hexagonal CoMoGe in P-62m; DFT-LDA; net spin moment 0.2 μB/atom
tetragonal NiCo in P4/mmm; WC; net spin moment 1.1 μB/atom [experiment: NiCo (alloy, Fm-3m): saturation moment per atom 1.235 μB (magnetic induction)]
orthorhombic CdVLu in Fmm2; DFT (PBEsol); net spin moment 0.0 μB/atom
LaFe3Sn2 in P6/mmm; WC; net spin moment 1.0 μB/atom
NiO in Fm-3m, -1.2% biaxial strain in the (001) plane; DFT (PBE) (remark: not the ground state; doubtful); net spin moment 0.8 μB/atom
BiVSe2Te2 in P2/m; r2SCAN meta-GGA; net spin moment 0.0 μB/atom
monoclinic Cr5Te8 in C2/m; DFT (PBE); net spin moment 0.6 μB/atom [experiment: CrTe1.6 (alloy, C2/m): saturation moment per atom 0.9231 μB (saturation magnetization)]
trigonal Mn2BeS2Se in P3m1; r2SCAN meta-GGA (remark: not the ground state); net spin moment 1.7 μB/atom
monoclinic NiPdPtFe in P2/m, uniaxial strain ∥ [100]: +1.5%; DFT-LDA; net spin moment 1.1 μB/atom
orthorhombic CrWSiN in Pmm2; r2SCAN+rVV10; net spin moment 0.4 μB/atom
CaZn3Cr4O12 in Im-3; r2SCAN meta-GGA; net spin moment 0.4 μB/atom
hexagonal Ga2InMn9 in P-62m; DFT (PBEsol) (remark: doubtful); net spin moment 0.3 μB/atom
trigonal NiInCo in P3m1; vdW-DF-cx; net spin moment 0.0 μB/atom
WMo2ReS8 in P3m1, +0.5% biaxial strain in the (0001) plane; PBE+D3(BJ); net spin moment 0.0 μB/atom
tetragonal AlMnLa2O6 in P4/mmm, at a pressure of 4 GPa; r2SCAN meta-GGA; net spin moment 0.4 μB/atom
orthorhombic Mn6O11F in Amm2; PBE+U; net spin moment 1.1 μB/atom
WMo2VSe8 in P-6m2, +0.5% biaxial strain in the (0001) plane; DFT (PBE); net spin moment 0.1 μB/atom
tetragonal Ni2FeMn in I-4m2, +3.6% biaxial (001) strain at constant perpendicular cell length; DFT (PBE) (remark: not the ground state); net spin moment 1.8 μB/atom
MnCoAsBr in P3m1, at 4 GPa; DFT (PBEsol); net spin moment 0.6 μB/atom
NiCoAl2 in P4/mmm, on the lattice of RuCoAl2; SCAN; net spin moment 0.2 μB/atom
cubic Pd3Mn in Pm-3m; DFT-LDA; net spin moment 1.1 μB/atom
tetragonal CrZr2B2 in P4/mbm, biaxial ε∥ = +1%, (001) plane; DFT (PBE) (remark: not the ground state); net spin moment 0.2 μB/atom
monoclinic VTi3O8 in Cm; HSE06 hybrid DFT; net spin moment 0.1 μB/atom
yavapaiite-type MoBaP2O8, +2% strain along the [001] axis, no transverse cell relaxation; DFT (PBEsol); net spin moment 0.2 μB/atom
monoclinic TaMn3Li2O8 in C2/m; PBE+U; net spin moment 0.3 μB/atom
tetragonal Pt2Co3Mn3 in P4mm, +2.4% strain along the [110] axis, no transverse cell relaxation; DFT (PBE) (remark: not the ground state); net spin moment 2.1 μB/atom
monoclinic PtNiAg2O4 in Pc; r2SCAN meta-GGA; net spin moment 0.0 μB/atom
TaCoW2 in F-43m, +3% biaxial strain in the (001) plane; DFT (PBEsol) (remark: not the ground state); net spin moment 0.4 μB/atom
tetragonal NbCr3N4 in P4/mmm, constrained to the Ti3NbN4 lattice; r2SCAN+rVV10; net spin moment 1.0 μB/atom
infinite-layer CoCaO2 in P4/mmm; DFT-LDA; net spin moment 0.5 μB/atom
tetragonal MnCuMg14O16 in P4/mmm, biaxial ε∥ = -1.6%, (001) plane; r2SCAN meta-GGA; net spin moment 0.2 μB/atom
CaMnSSe in Cm; DFT (PBE); net spin moment 0.0 μB/atom